Computed values

Bi2Hg3S2Cl8 (space group C2/m, no. 12); HSE06+D3; heat of formation -0.86 eV atom⁻¹
Cs3Nb2AsSe11 (space group Cc, no. 9); HSE06+D3; heat of formation -0.85 eV atom⁻¹
L10 FePt (space group P4/mmm); HSE06, corrected for spin-orbit coupling; heat of formation -0.50 eV atom⁻¹; vs experimental value: formation enthalpy -45.9 kJ/mol (give or take 0.02)
zinc aluminate spinel (space group Fd-3m, no. 227); revTPSS; heat of formation -2.66 eV atom⁻¹; vs experimental value: formation enthalpy -2071 kJ/mol (298 K)
TbB4 (terbium tetraboride) (space group P4/mbm, no. 127); optB86b-vdW; heat of formation -0.64 eV atom⁻¹
LuAu2 (space group I4/mmm, no. 139); PBE+D3; heat of formation -0.86 eV atom⁻¹
rock-salt sodium bromide; r2SCAN+D4; heat of formation -1.80 eV atom⁻¹; vs experimental value: formation enthalpy -361 kJ/mol, or -1.87 eV/atom (cubic, 298 K)
tetragonal scheelite bismuth vanadate (space group I41/a, no. 88); vdW-DF3-opt2; heat of formation -2.14 eV atom⁻¹
Ba6Al4(B6O13)(B6O14)(BO3)2 (space group P-1, no. 2); r2SCAN; heat of formation -2.96 eV atom⁻¹
A15 Nb3Ir; PBE; heat of formation -0.43 eV atom⁻¹
perovskite NaOsO3; r2SCANh; heat of formation -1.42 eV atom⁻¹
Cs2Hg6S7 (space group P42nm, no. 102); LDA; heat of formation -0.48 eV atom⁻¹
Ni3Si (trinickel silicide) (space group Pm-3m, no. 221); r2SCAN; heat of formation -0.44 eV atom⁻¹; vs experimental value: formation enthalpy -149 kJ/mol (298 K)
fayalite (iron orthosilicate); HSE06+D3 (remark: D3 may have made this false); heat of formation -2.22 eV atom⁻¹; vs experimental value: formation enthalpy -1479.9 kJ/mol (fayalite, 298 K)
MAX-phase Ti2GeC; PBE+D3; heat of formation -0.88 eV atom⁻¹
HgIn2Se4 (mercury indium selenide) (space group I-4, no. 82); HSE06; heat of formation -0.59 eV atom⁻¹